First-principles data

orthorhombic LaLuO₃ [Pnma, orthorhombic], +2% uniaxial strain parallel to [001]; SCAN; mean atomic volume: 14.7 Å^3/atom
orthorhombic CoKO₂ [Cmme, orthorhombic], +1% (001) biaxial strain; LDA; mean atomic volume: 13.3 Å^3/atom [measured: unstrained CoKO2 (P4/nmm): volume = 14.36 Å³/atom (diffraction)]
NaCl-type HNa, -1% (001) biaxial strain; r2SCAN; mean atomic volume: 13.5 Å^3/atom [measured: unstrained HNa (Fm-3m): volume = 14.53 Å³/atom (diffraction)]
monoclinic CoF₇Li₂Mn [C2/m, monoclinic]; PBE+U; mean atomic volume: 12.2 Å^3/atom
Cu2SSe [P3m1]; PBE; mean atomic volume: 18.7 Å^3/atom
rhombohedral C₂TaTi [R3̄m, rhombohedral]; revPBE; mean atomic volume: 10.8 Å^3/atom
orthorhombic Mn₃O₈V [Pmmm, orthorhombic], +1% (010) biaxial strain; MACE-MPA-0 (machine-learned potential); mean atomic volume: 10.2 Å^3/atom
trigonal B₂NP [P3m1, trigonal], -1% uniaxial strain parallel to [11̄00]; GFN1-xTB (tight binding); mean atomic volume: 8.9 Å^3/atom
W2CrMoO12 [Imm2], at 4 GPa; PBEsol; mean atomic volume: 13.2 Å^3/atom
tetragonal CuO [P4₂/mmc, tetragonal], -1.5% (001) biaxial strain; PBE; mean atomic volume: 11.1 Å^3/atom [measured: unstrained CuO (C2/c): volume = 10.13 Å³/atom (diffraction)]
WMo3S8 [Pmm2]; PET-OMAD-S+D3(BJ) (machine-learned potential); mean atomic volume: 16.3 Å^3/atom
Ge2Bi2Te5 [Cm]; PBE; mean atomic volume: 33.5 Å^3/atom
InAlN2 [P3m1]; PBEsol; mean atomic volume: 12.9 Å^3/atom
rhombohedral Bi₂Te₃ [R3̄m, rhombohedral], +1% (0001) biaxial strain; PBE+D3(BJ); mean atomic volume: 33.9 Å^3/atom [measured: unstrained Bi2Te3 (R-3m): volume = 33.95 Å³/atom (diffraction)]
rhombohedral Cd₅Tb₃V [R3̄, rhombohedral]; PBE; mean atomic volume: 24.3 Å^3/atom
cubic Rb₄Se₄Zr [P4̄3m, cubic]; PBEsol; mean atomic volume: 36.9 Å^3/atom
AlB2-type YB2 [P6/mmm]; PBEsol; mean atomic volume: 11.8 Å^3/atom [measured: volume = 12.12 Å³/atom (diffraction)]
AuCu2Sn [Amm2]; PW91; mean atomic volume: 16.8 Å^3/atom
monoclinic CaHfO₆PbTi [Pm, monoclinic], external pressure of 6 GPa; PBEsol (remark: doubtful: the cells may differ in a second way, such as a distortion that only some of them made, so their differences needn't come from the stated change); mean atomic volume: 12.3 Å^3/atom
ZrSiC2 [P63mc]; PBEsol; mean atomic volume: 13.1 Å^3/atom
orthorhombic Al₄TaTi [Imma, orthorhombic], -1.5% uniaxial strain parallel to [010]; PBEsol; mean atomic volume: 15.6 Å^3/atom
trigonal Cr₅Te₈ [P3̄m1, trigonal], external pressure of 1 GPa; MACE-MPA-0 (machine-learned potential); mean atomic volume: 25.3 Å^3/atom
monoclinic GaN₄Y₃ [Pm, monoclinic]; r2SCAN; mean atomic volume: 15.9 Å^3/atom
trigonal CrHf₂N₃ [P3̄m1, trigonal], +4.5% (0001) biaxial strain; PET-OMat-S (machine-learned potential); mean atomic volume: 11.2 Å^3/atom
SiO2 [P6522]; r2SCAN; mean atomic volume: 18.0 Å^3/atom [measured: SiO2 (P3221): volume = 12.57 Å³/atom (diffraction)]
B11 AgTi [P4/nmm, tetragonal]; EAM (force field); mean atomic volume: 17.7 Å^3/atom [measured: AgTi (P4/mmm): volume = 17.17 Å³/atom (diffraction)]
trigonal C₃MoNbW [P3m1, trigonal]; PET-OMat-S (machine-learned potential); mean atomic volume: 10.9 Å^3/atom
rhombohedral Ge₂SSe₃Sn₂ [R3̄m, rhombohedral], +0.8% (0001) biaxial strain; PBE; mean atomic volume: 24.9 Å^3/atom
cubic antiperovskite Ca₃GeO [Pm3̄m, cubic]; r2SCAN; mean atomic volume: 21.0 Å^3/atom [measured: volume = 21.14 Å³/atom (diffraction)]
orthorhombic Ge₂SSe [Pmn2₁, orthorhombic]; LDA; mean atomic volume: 20.1 Å^3/atom
monoclinic Fe₂NiO₆Rb₄ [C2/m, monoclinic]; PBE+U; mean atomic volume: 19.3 Å^3/atom
tetragonal NiW [P4/mmm, tetragonal], -0.8% (001) biaxial strain; CHGNet 0.3.0 (machine-learned potential); mean atomic volume: 13.2 Å^3/atom